Computed values

Formula	Space group	Case	experimental value	Functional	Remark	Result
NaCl-type HoN	-	-	-	r²SCAN	-	lattice thermal conductivity along the most conductive direction at room temperature (BTE, r2SCAN) 21.40 W/mK
RbNaO	P4/nmm	-	-	r²SCAN	-	heat of formation -1.2 eV atom⁻¹
AsRh$_4$Sn$_3$	No. 146	spin-orbit: if heavy	-	the Boltzmann equation for a metal (on r2SCAN's electron-phonon coupling, with PBEsol's spin-orbit correction)	-	phonon contribution to the electrical resistivity at room temperature 69.23 micro-ohm cm; minimum over directions of the phonon-limited resistivity ρ at room temperature (r2SCAN, with SOC correction if any) 58.87 micro-ohm cm; resistivity along the most resistive direction divided by that along the least resistive (r²SCAN, any spin-orbit correction included) 1.29; electron MFP at room temperature (r²SCAN, incl. SOC correction if any) 3.6 nm; electron transport relaxation time τ$_{tr}$ at room temperature (Drude model, r2SCAN, incl. any SOC correction) 7.8 fs; r2SCAN square-wire resistivity ρ (w = 8 nm, T = 300 K, any SOC correction included) 74.5 micro-ohm cm
InSSc$_2$	No. 166	-	-	anisotropic Eliashberg theory in r2SCAN	-	anisotropic Migdal–Eliashberg critical temperature T$_c$ (r²SCAN, SOC-corrected where applicable) 0.0 K
In$_2$NSr$_6$	No. 2	-	-	r²SCAN	-	magnetization M 0.0 μ_B/atom
BaLa2PdO5	P4/mbm	-	-	r²SCAN	-	ρ$_{calc}$ 7.09 g/cm³; energy above the lowest-energy combination of other phases -27 meV atom⁻¹; cohesive energy 6.03 eV atom⁻¹
Bi$_2$O$_7$Pt$_2$	No. 227	-	-	r2SCANh	without LO-TO splitting	highest-frequency Γ mode without LO–TO splitting 682 1/cm
O$_4$TiV$_2$	No. 227	-	-	Boltzmann equation in the hybrid HSE06	-	off-diagonal share of the lattice thermal conductivity at room temperature in an HSE06 BTE calculation 2.09 %; phonon ⟨Γ/ω⟩ at room temperature (HSE06, BTE) 0.94 %
CdMg$_2$O$_4$Zn	No. 121	-	-	r²SCAN	-	theoretical direct band gap 1.91 eV
AlCNSi	No. 31	-	-	r2SCAN+rVV10	-	bulk modulus 220 GPa
Cr$_2$O$_4$Si	No. 70	-	-	HSE06	-	theoretical bandgap energy 4.1 eV
AuPd$_2$Zr$_2$	No. 63	-	-	r2SCAN, for the best-conducting or the mean polarisation	above a zero of ε1 at 1.56 eV that is too damped to count	lowest plasmon energy for the most conductive or the average polarisation 11.86 eV
OZnZr$_3$	No. 63	-	-	r²SCAN	-	r2SCAN square-wire resistivity ρ (w = 8 nm, T = 300 K, any SOC correction included) 33.8 micro-ohm cm; Drude relaxation time at room temperature 7.37 fs; Ziman resistivity ρ$_e$-ph at T = 77 K (r²SCAN plus SOC correction, if any) 8.37 micro-ohm cm; unscreened plasma frequency ω$_p$ from the r²SCAN functional 3.47 eV; temperature coefficient of the phonon-limited resistivity at room temperature (r2SCAN, with any spin-orbit correction) 0.367 % per K; resistivity along the most resistive direction divided by that along the least resistive (r²SCAN, any spin-orbit correction included) 5.52
zincblende InSb	-	-	highest zone-centre phonon 180 cm⁻¹ (zinc blende, Raman spectroscopy)	r2SCAN+rVV10	-	γ$_{min}$ for Γ-point modes with ω > 50 cm⁻¹ 1.37; Gruneisen parameter of the highest-frequency Gamma-point phonon 1.37; pressure derivative of the highest Raman-active phonon frequency 5.39 cm⁻¹ per GPa; pressure coefficient dν/dP of the highest optical mode at Γ 5.39 cm⁻¹ per GPa; highest zone-centre vibrational wavenumber excluding the longitudinal-optical (LO) shift 178 1/cm; hydrostatic bulk modulus 45 GPa
Ba2InTaO6	Fm-3m	-	-	DD-r2SCANH with spin-orbit coupling	-	excess of the smallest direct bandgap over the fundamental bandgap at the DD-r2SCANH level 0.00 eV
AuPd$_2$Te$_6$	No. 162	-	-	rev-vdW-DF2	-	ρ$_{calc}$ 8.60 g/cm³; energy above the lowest-energy combination of other phases 1 meV atom⁻¹; N(E$_F$) 0.59 per eV per atom
Cd$_3$Ni$_2$Sc$_2$	No. 65	-	-	r2SCAN with the coupling to phonons	-	r2SCAN electronic specific heat coefficient γ, including any spin-orbit correction 9.56 mJ/(mol K²)
LuO$_6$SbTi	No. 149	-	-	HSE06	-	theoretical bandgap energy 4.7 eV
Ag$_3$AsMo$_3$O$_{13}$	No. 2	(001) slab	-	r²SCAN	-	surface energy γ 0.3 J m⁻²
HgO$_7$P$_2$Pd	No. 15	-	-	HSE06	-	theoretical bandgap energy 3.4 eV
ilmenite-type ZnTiO3	R-3	-	-	the Bethe-Salpeter equation for an X-ray absorption spectrum (on r2SCAN's bands)	-	σ$_{abs}$ at the first O K-edge XAS peak (BSE) 1.47 Mb
Mg$_2$O$_3$Zn	No. 164	-	-	Boltzmann equation in r2SCAN+rVV10	-	proportion of κ$_L$ due to wave-like phonon tunnelling at room temperature (Boltzmann equation, r2SCAN) 3.46 %; κ$_L$,max/κ$_L$,min at room temperature (r2SCAN, BTE) 1.57; lowest directional κ$_L$ at room temperature (r2SCAN, phonon BTE) 9.98 W/mK; mean relative spectral width of the phonon modes at room temperature from Boltzmann transport theory at the r²SCAN level 1.80 %; average κ$_{lat}$ (r2SCAN+vdW, 300 K) 13.8 W/mK
GeMgO$_6$Pr$_2$	No. 14	-	-	HSE06	-	volume 12 Å³/atom
beta-CSi	-	-	thermal conductivity 490 W/(m K) (β (3C), single crystal, 300 K), thermal conductivity 4.9 W/(cm K) (β)	r²SCAN	-	lattice thermal conductivity κ$_a$ at room temperature from r2SCAN BTE calculations 491.53 W/mK; component of the lattice thermal conductivity tensor along b at room temperature (DFT-r2SCAN, BTE) 491.53 W/mK; lattice contribution to the c-axis thermal conductivity at room temperature from Boltzmann transport theory at the r2SCAN level 491.53 W/mK; Λ$_{50}$ at room temperature (phonon BTE, r2SCAN) 514.3 nm; isotopically pure average lattice thermal conductivity at room temperature (r2SCAN, BTE) 571.80 W/mK; four-phonon scattering rate of heat-carrying phonons normalized to their total rate at room temperature (Boltzmann equation, r2SCAN functional) 1.0 %